Pb4SnSe5 (space group No. 12); r2SCAN; volume: 29.0 Å³/atom
Ba3MoO6(0 1 0) surface (space group No. 12), 12.1 Å slab; BEEF-vdW (remark: doubtful: the cells may differ in a second way, such as a distortion that only some of them made, so their differences needn't come from the stated change); calculated smallest direct gap: 2.312 eV
UAl3 (uranium trialuminide) (space group No. 221), silicon replacing aluminum, 1 in every 24 substituted; HSE06 (remark: not the ground state; doubtful); net spin moment of the cell: 23.61 μB
Cu2CdSnTe4 (space group No. 121), sulfur replacing tellurium, 6.25% S-doped; HSE06 (remark: doubtful); calculated widest gap near the Fermi level: 0.651 eV
Hf3Co2Cu (space group No. 123); r2SCAN; lattice constant a: 3.158 Å; lattice constant c: 9.483 Å
La2Rh2Zn (space group C2/c), (001) surface, 7.7 Å film; HSE06 (remark: doubtful: it includes the strain energy of another functional's geometry); surface energy: 1.23 J/m2
Ca4AuAgN2 (space group No. 38); r2SCAN; formation energy: -0.82 eV/atom
La2OS2 (space group No. 72), selenium replacing oxygen, 1 in every 6 substituted; DD-RSH-CAM; calculated widest gap near the Fermi level: 2.024 eV; calculated gap between filled and empty levels: 2.024 eV
Mg4AgIn5, (110) film, thickness ~9 Å, Sn replacing the outermost In atoms; PBEsol; work function: 3.98 eV
Ta3GeSi5, (001) film, ~13 Å thick ({0001} of the parent hexagonal lattice), outermost Si replaced by Ga; PBEsol; density of states within about 0.2 eV of the Fermi level: 0.445 states/eV per atom
RbAuTe (space group No. 194); HSE06; calculated gap between filled and empty levels: 0.046 eV
Rh5Zn (space group P4/mmm), (101) surface, 13.1 Å film; HSE12s; calculated band gap: 0.00 eV
ordered Sn0.2Ge0.8 (space group No. 88); rMS-RPBEl; density of states within about 0.2 eV of the Fermi level: 0.011 states/eV per atom
SnHgS2(1 0 0) surface (space group No. 2), 7.5 Å slab; r2SCAN; mean distance to the nearest neighbour: 2.477 Å; distance between the film's outermost nuclei: 6.319 Å; shortest distance between two atoms: 2.380 Å
CdBe2S3 (space group No. 9); DSH; calculated band gap: 4.42 eV
SrRh6GeAs3 (space group No. 187), neutral rhodium vacancy (12-fold site), 33-atom supercell; HSE06; density of states within about 0.4 eV of the Fermi level: 0.344 states/eV per atom
SiBiTe3, sheet; HSE06; electron affinity: 3.84 eV
La3Si2C2 (space group I4/mmm), (100) surface, 7.6 Å film; r²SCAN+SOC (remark: doubtful: it includes the strain energy of another functional's geometry); surface energy: 1.20 J/m2
Ca3WO6 (space group R-3); HSE06; formation energy: -2.89 eV/atom; vs measured: Ca3WO6 (P21/c): formation enthalpy = -2930 kJ/mol (298 K, thermochemical tables)
cubic Laves phase NbCr2; PBEsol; density of states within about 0.4 eV of the Fermi level: 1.126 states/eV per atom
Hf4Zr3C7 (space group No. 166), neutral zirconium vacancy (site 2 of 2), 42-atom supercell, referenced to the pure elements; HSE06 (remark: doubtful: it includes the strain energy of another functional's geometry); formation energy: 10.91 eV
Cu2Al(0 0 1) surface (space group No. 63), 8.5 Å slab; PBEsol; work function: 4.76 eV
Al2InGaN4 (space group No. 82); MACE-MPA-0 (machine-learned potential); volume: 12.0 Å³/atom
AlB2As3 (space group No. 119); HSE06 (remark: doubtful: it includes the strain energy of another functional's geometry); formation energy: -0.11 eV/atom